DFT results

crystal; symmetry; case; observed; functional; remark; ionization potential [eV]
GeS; P63mc; sheet, 3 layers; GeS (orthorhombic (GeS-type, Pnma)): ionisation energy 5.7 eV (photoemission); HSE06; doubtful; 6.63
Sb4STe5; Cm; sheet, 3 layers; -; rVV10; doubtful; 4.64
NaRuPb2O6; P21/c; (001) surface, 4.0 Å film; -; GGA-PBEsol; -; 4.87
TiCl2; -; Ti-site Zr (ZrTi) in a sheet, 1 out of 12; -; HISS; -; 4.61